{"compound": "Cs₆Te₂SeS", "space_group": "#143", "system": "at the lattice parameters of Fr₆Te₂SeS", "method": "DD-PBE0", "calculated band-gap energy [eV]": 3.47}
{"compound": "Al₅Sb₃As₂", "space_group": "#8", "method": "MACE-MPA-0 (machine-learned potential)", "enthalpy of formation [eV/atom]": -0.27}
{"compound": "MgK₂ZnH₅F", "space_group": "#107", "method": "HSE", "enthalpy of formation [eV/atom]": -0.66}
{"compound": "TiNbAu", "space_group": "#164", "method": "r²SCAN", "DOS within ~0.2 eV of EF [states/eV per atom]": 0.633, "isotropically averaged Drude plasma energy [eV]": 2.506, "in-plane Drude plasma frequency [eV]": 2.450, "intraband plasma frequency ωp (E ∥ c) [eV]": 2.616, "bulk resistivity × MFP, directional mean [10⁻¹⁶ Ω m²]": 22.27, "in-plane ρλ product [10⁻¹⁶ Ω m²]": 20.66}
{"compound": "SnPb₃O₄", "space_group": "#107", "method": "PBEsol+D3(BJ)", "remark": "doubtful: it includes the strain energy of another functional's geometry", "enthalpy of formation [eV/atom]": -1.18}
{"compound": "NbCuAg", "space_group": "#194", "method": "r²SCAN", "ρ_calc [g cm⁻³]": 9.556, "mean nearest-neighbour (NN) spacing [Å]": 2.605, "a-axis length [Å]": 4.488, "c-axis lattice parameter [Å]": 5.267, "average distance between Cu and its 11 nearest neighbours [Å]": 2.771, "average distance between Ag and its 11 nearest neighbours [Å]": 2.771}
{"compound": "LiTaOsSi", "space_group": "#216", "method": "GGA-PBEsol", "atomic volume [Å3/atom]": 13.6}
{"compound": "Bi2STeSe", "space_group": "P2/m", "method": "rVV10", "frequency of the lowest Γ-point optical mode (negative values denote imaginary frequencies) [cm-1]": 36.48}
{"compound": "Ta₅Nb₃Au₂", "space_group": "#38", "method": "HSE", "enthalpy of formation [eV/atom]": -0.07}
{"compound": "rhombohedral KNbO3", "space_group": "R3m", "system": "+1.5% uniaxial strain along [11-20]", "experimental value": "unstrained KNbO3 (R3m): highest zone-centre phonon = 600 cm⁻¹ (A1(TO) frequency)", "method": "r²SCAN", "remark": "without LO-TO splitting", "highest-frequency Γ mode without LO–TO splitting [cm-1]": 606}
{"compound": "CoPS (cobalt phosphosulphide)", "space_group": "#31", "method": "HSE", "calculated Eg^dir [eV]": 1.897}
{"compound": "Zr4CuZn", "space_group": "P4/mmm", "method": "HSE", "calculated band-gap energy [eV]": 0.00}
{"compound": "Ti₁₀CdIn", "space_group": "#12", "system": "-2% [100] uniaxial strain", "method": "r²SCAN", "DOS within ~0.4 eV of EF [states/eV per atom]": 1.233, "energy difference ΔE with respect to the unstrained lattice [meV atom⁻¹]": 1.524, "stress along the uniaxial loading direction (positive for tension) [GPa]": -1.194}
{"compound": "Ag2ZnSnSe3S", "space_group": "Cm", "method": "PET-MAD-S 1.6 (machine-learned potential)", "arithmetic mean of the Voigt and Reuss shear moduli [GPa]": 15.42, "Young's modulus E in the Hill approximation [GPa]": 42.03, "νH": 0.363, "longitudinal wave velocity of the polycrystalline aggregate [km/s]": 3.624, "transverse acoustic velocity vT in polycrystalline form [km/s]": 1.679, "Debye temperature from elastic constants [K]": 191.6}
{"compound": "Bi4S3O4", "space_group": "Amm2", "method": "DFT-LDA", "enthalpy of formation [eV/atom]": -1.09}
{"compound": "TiAgF₆", "space_group": "#2", "system": "+1% equibiaxial strain in (001)", "method": "HSE", "largest on-site spin moment [μ_B]": 0.712}
{"compound": "Er3InC", "space_group": "Pm-3m", "system": "on the lattice of Er3InO", "method": "HISS", "net magnetic moment μ [μB per atom]": 1.81}
{"compound": "SnPb₃C₂Ge₂", "space_group": "#25", "system": "+1.6% equibiaxial strain in (001)", "method": "r2SCAN+SOC", "DOS within ~0.2 eV of EF [states/eV per atom]": 0.235, "energy difference ΔE with respect to the unstrained lattice [meV atom⁻¹]": 3.426, "mean in-plane normal stress in the tension-positive convention [GPa]": 1.343}
{"compound": "CaPtCN", "space_group": "P4/nmm", "method": "MACE-MPA-0 (machine-learned potential)", "frequency of the lowest Γ-point optical mode (negative values denote imaginary frequencies) [cm-1]": -41.29}
{"compound": "ZrSiC₂", "space_group": "#160", "method": "GGA-PBEsol", "remark": "without LO-TO splitting", "highest-frequency Γ mode without LO–TO splitting [cm-1]": 819}
{"compound": "InAl₃P₂SbAs", "space_group": "#38", "system": "at p = 1.5 GPa", "method": "PET-MAD-S 1.6 (machine-learned potential)", "remark": "without LO-TO splitting", "highest-frequency Γ mode without LO–TO splitting [cm-1]": 400}
{"compound": "α-trisilicon tetranitride", "system": "+1.5% equibiaxial strain in (112̄0)", "experimental value": "unstrained Si3N4 (P31c): volume = 10.49 Å³/atom (diffraction)", "method": "GFN1-xTB (tight binding)", "atomic volume [Å3/atom]": 11.6}
{"compound": "BaSr₅Mg₂Ag₄", "space_group": "#139", "method": "rev-vdW-DF2", "calculated band-gap energy [eV]": 0.00}
{"compound": "BeAu₂SiS₄", "space_group": "#82", "method": "GGA-PBEsol", "electron effective mass m* [m₀]": 0.18}